Calculated properties

2H-CuGaO2 [P63/mmc], +1% biaxial strain in the (11-20) plane by DFT (LDA) => cell volume per atom 10.7 A^3/atom [measured: unstrained CuGaO2 (R-3m): volume 11.32 Å³/atom (diffraction)]
tetragonal Tl2Te5 [I4/m, no. 87], biaxial ε∥ = -0.8%, (110) plane by PET-OMat-S+D3(BJ) (machine-learned potential) => energy difference ΔE with respect to the unstrained lattice 0.667 meV per atom, mean in-plane stress (negative in compression) -0.395 GPa